crystal & symmetry & measured & method & volume [Å³ per atom] \\
\hline
AlTlO$_{2}$ & Fd$\bar{3}$m & AlTlO2 (R-3m): volume 14.90 Å³/atom (diffraction) & DFT-r2SCAN & 16.0 \\